Calculated properties

We ran r2SCAN+rVV10 on Pb3SiS8 [R-3m, no. 166] (under biaxial strain of +1.6% in the (0001) plane) (remark: doubtful: it includes the strain energy of another functional's geometry) and found that its strain energy is -0.079 meV atom⁻¹. We ran PBEsol on ordered Zr0.75Ti0.25O2 [P-4m2, no. 115] (pressure: 2.5 GPa) and found that its relative volume change is -1.312 %. We ran PET-MAD-S 1.6 (machine-learned potential) on NaScHf2O6 [Pmm2, no. 25] (pressure: 1.5 GPa) and found that its atomic volume is 13.5 Å³/atom. We ran r2SCAN on InSb [R-3m] (at 2 GPa) and found that its electronic DOS in a window of about ±0.2 eV centered on the Fermi energy is 0.534 states/eV per atom and its Fermi velocity averaged over the Fermi surface is 12.63 10⁵ m/s. We ran PBE on SnWO5 [Pmn21, no. 31] and found that its heat of formation is -1.78 eV atom⁻¹. When ordered Sc0.4In0.4Ga0.2N [R3m, no. 160] is calculated with MACE-MPA-0 (machine-learned potential) (remark: without LO-TO splitting), the highest Γ-point phonon frequency is 570 cm^-1. We ran PBEsol on W [Im-3m] and found that its atomic volume is 15.7 Å³/atom. When W (Im-3m) is measured, the volume is 15.85 Å³/atom (diffraction). We ran GW (G0W0 from PBE) on ordered Si0.5Ge0.5 [P-3m1, no. 164] (remark: doubtful: the step to a band edge, which was taken from another method's bands, may not hold here) and found that its computed minimum direct band gap is 0.920 eV. When ordered Hf0.5Zr0.5N [Cm, no. 8] is calculated with PBE, the electronic DOS in a window of about ±0.4 eV centered on the Fermi energy is 0.319 states/eV per atom and the relative energy vs. the C2/m ordering with 50% heteroatomic pairs is -0.310 meV atom⁻¹. We ran r2SCAN on Pb2HgB2O6 [R-3m, no. 166] and found that its heat of formation is -1.66 eV atom⁻¹. We ran PET-OMat-S (machine-learned potential) on CdZnSSe [P3m1] (-1% biaxial strain in the (0001) plane) and found that its lowest zone-center optical phonon frequency (negative if imaginary) is 46.59 cm^-1. When a freestanding sheet of ordered Hf0.5Zr0.5Se2 is calculated with r2SCAN, the ionisation energy is 5.98 eV. When CuInAl4S8 [R3m] (-1.5% biaxial strain in the (11-20) plane) is calculated with LDA, the computed minimum direct band gap is 1.004 eV. We ran r2SCAN on ordered Hf0.25Ti0.75Si [P21/m, no. 11] (P21/m configuration, 40% heteroatomic pairs) and found that its electronic DOS in a window of about ±0.4 eV centered on the Fermi energy is 0.349 states/eV per atom and its energy relative to the Pm ordering is 3.807 meV atom⁻¹. When W2CoAg [Pmmm, no. 47] (at the lattice parameters of Ru2CoAg) is calculated with PBE, the electronic DOS in a window of about ±0.2 eV centered on the Fermi energy is 0.805 states/eV per atom, the Fermi velocity averaged over the Fermi surface is 3.088 10⁵ m/s, the spin polarisation in the vicinity of the Fermi level is 12.57 %, the Drude plasma energy ħω_p averaged over directions is 4.703 eV and the direction-averaged ρλ is 10.13 10⁻¹⁶ Ω m². When Hf3N4 [Fd-3m, no. 227] is calculated with r2SCAN, the atomic volume is 13.2 Å³/atom. In experiments on Hf3N4 (I-43d), the volume is 10.75 Å³/atom (diffraction). We ran LDA on HfTi4S3Se7 [P3m1] (+2.4% biaxial strain in the (0001) plane) and found that its electronic DOS in a window of about ±0.4 eV centered on the Fermi energy is 0.286 states/eV per atom, its strain energy is 9.993 meV atom⁻¹ and its mean in-plane stress σ∥ (positive = tensile) is 3.333 GPa. We ran GW (G0W0 from PBE) on ordered Mg0.5Cd0.25Zn0.25O [Pm, no. 6] and found that its computed minimum direct band gap is 2.458 eV. When NiPd2Zn [P4/mmm, no. 123] (at the lattice parameters of NiCu2Zn) is calculated with revPBE, the total magnetic moment per atom is 0.19 μB per atom. We ran MACE-MPA-0 (machine-learned potential) on BaHg [Pm-3m, no. 221] (at the lattice parameters of SrHg) (remark: without LO-TO splitting) and found that its highest Γ-point phonon frequency is 83 cm^-1. When ordered Ga0.5Al0.5As [R3m, no. 160] is calculated with PBEsol, the lattice parameter a is 4.012 angstrom, the lattice parameter c is 39.27 angstrom, the density is 4.487 g/cm³, the average nearest-neighbor distance is 2.454 angstrom, the minimum first-shell coordination distance d_min of Al is 2.455 angstrom and the d_max from Al to its first coordination shell is 2.463 angstrom. When Ag3Sb [Pmm2, no. 25] is calculated with r2SCAN, the heat of formation is 0.11 eV atom⁻¹. In experiments on it, the formation enthalpy is 1.13 kJ/mol (powder, EMF of galvanic cells against temperature). We ran PBEsol on BiS2 [C2/m] (-0.8% uniaxial strain along [100]) and found that its hole effective mass (harmonic mean over directions) is 0.295 m_e, its strain energy is 0.416 meV atom⁻¹ and its applied uniaxial stress (σ > 0 for tension) is -0.689 GPa. When TaRuO4 [P21/c] (+1.2% uniaxial strain along [001]) is calculated with PBEsol, the largest atomic spin magnetic moment is 0.443 μ_B, the strain energy is 1.145 meV atom⁻¹ and the applied uniaxial stress (σ > 0 for tension) is 3.210 GPa.